Calculations on Hg5CdS2Se4 (P1) (-1% biaxial strain in the (001) plane) with PBEsol (remark: without LO-TO splitting) yield a top optical phonon of 269 cm-1.
Calculations on ScBa2O3F (P4/nmm) with SevenNet-l3i5 (machine-learned potential) yield a volume of 17 Å³/atom.
Calculations on CuLi4PBrCl (Imm2) with HSE06 yield a volume of 21 Å³/atom.
Calculations on Au3RbS2 (P-3m1) with SevenNet-0 (machine-learned potential) (remark: without LO-TO splitting) yield a top optical phonon of 331 cm-1.
Calculations on In4AlP4Sb (P1) with r2SCAN yield a volume of 26 Å³/atom.
With AM05, we obtain for BAl4As5 (I-4) a mean electron mass of 0.32 m_e.
With PBEsol, we obtain for Cu5W (P-62m) a lowest optical phonon at the zone centre (negative if imaginary) of 103.7 cm⁻¹, a resistivity from phonons at 300 K (in the basal plane) of 21.98 μΩ cm, a resistivity from phonons at 300 K (along c) of 29.18 μΩ cm, an electron-phonon coupling constant λ of 0.178 and an electrons' mean free path at 300 K of 9.145 nm.
With optB88-vdW, we obtain for NbTaMo4 (Cmm2) (remark: doubtful: it includes the strain energy of another functional's geometry) an energy of formation of -0.1 eV/atom.
Calculations on NbTa3Cu4O12 (C2) with HSE06 yield a volume of 14 Å³/atom.
Calculations on CsRbTl2Hg2S4 (P2) (+1% biaxial strain in the (001) plane) with r²SCAN+D4 yield a volume of 34 Å³/atom.
Calculations on SnCa2Se2S (Imm2) with r2SCAN yield a mean electron mass of 0.16 m_e.
Calculations on 2H-tantalum disulfide (-3% biaxial strain in the (0001) plane) with HSEsol yield a density of states within about 0.2 eV of the Fermi level of 0.583 states/eV per atom.
With r2SCAN, we obtain for PdRh (I41/amd) a density of states within about 0.2 eV of the Fermi level of 1.644 states/eV per atom and a mean Fermi velocity of 3.122 10⁵ m/s.
With r²SCAN0, we obtain for KCsSeF6 (P312) a calculated smallest direct gap of 6.860 eV.
With optB86b-vdW, we obtain for ZnRb2GeSe4 (I-42m) an energy of formation of -0.8 eV/atom.
Calculations on GaBP2 (P-4m2) (at 8 GPa) with GW (G0W0 from r²SCAN) yield a calculated band gap of 1.2 eV.
Calculations on AgAu3 (Pmm2) (at 3 GPa) with EAM (force field) (remark: without LO-TO splitting) yield a top optical phonon of 159 cm-1.
Calculations on Ca3MgSr2Ba6 (Imm2) (-0.75% uniaxial strain along [100]) with HSE12 yield a calculated band gap of 0.0 eV.
With PBEsol, we obtain for In2O3 (Pbcn) (+0.75% uniaxial strain along [010]) (remark: without LO-TO splitting) a top optical phonon of 596 cm-1. In the lab, unstrained In2O3 (cubic bixbyite, Ia-3) shows a highest zone-centre phonon of 628 cm⁻¹ (powder, 300 K, Raman scattering).
With HSE06, we obtain for ZnNaRbS2 (C2/c) a calculated band gap of 3.4 eV.
With GFN1-xTB (tight binding), we obtain for GaB3N4 (Pm) a volume of 8 Å³/atom.
With r2SCAN, we obtain for HfO2 (hafnia) (P42/nmc) (+1.5% biaxial strain in the (110) plane) a strain normal to the (110) plane of -0.600 %.
Calculations on Cu4Pd (I4/m) (+0.75% uniaxial strain along [001]) with r²SCAN+SOC yield a volume of 12 Å³/atom. When unstrained Cu4Pd (P42/m) is measured, the volume is 12.44 Å³/atom (diffraction).
With PET-OMat-S (machine-learned potential), we obtain for Ga3InP4 (Pm) (at 1.5 GPa) (remark: without LO-TO splitting) a top optical phonon of 375 cm-1.
Calculations on ZnBaOSe (P63mc) (on the lattice of BaZnOS) with PBEsol+U yield a mean electronic relative permittivity of 5.463, a long-wavelength refractive index (mean over directions) of 2.337 and a birefringence (extraordinary less ordinary index) of -0.264.
With HSE12s, we obtain for Cd2Au2YMg (P-3m1) a density of states within about 0.2 eV of the Fermi level of 0.416 states/eV per atom.
Calculations on BaNiSn3 (I4mm) (-1% biaxial strain in the (001) plane) with PBEsol yield a density of states within about 0.2 eV of the Fermi level of 0.346 states/eV per atom, an energy relative to the unstrained cell of 1.929 meV/atom and a mean in-plane stress, positive in tension of -1.309 GPa.
With PET-MAD-S 1.6 (machine-learned potential), we obtain for Ga2InP3 (I-4m2) (at 4 GPa) a lowest optical phonon at the zone centre (negative if imaginary) of 71.85 cm⁻¹, a mean lattice thermal conductivity at 300 K of 52.20 W/(m K), a lattice thermal conductivity across the c axis at 300 K of 59.72 W/(m K) and a mean lattice thermal conductivity at 300 K with a single isotope of each element of 54.98 W/(m K).
With SevenNet-l3i5 (machine-learned potential), we obtain for PdSr2 (I4/mmm) a volume of 35 Å³/atom.
Calculations on Th2NiMgN4 (Pmm2) with PBEsol yield an energy of formation of -1.0 eV/atom.
With rev-vdW-DF2, we obtain for AgTa3 (Pm-3n) a volume of 18 Å³/atom.
With PBEsol, we obtain for NiRu2 (I4/mmm) a bulk modulus of 288 GPa.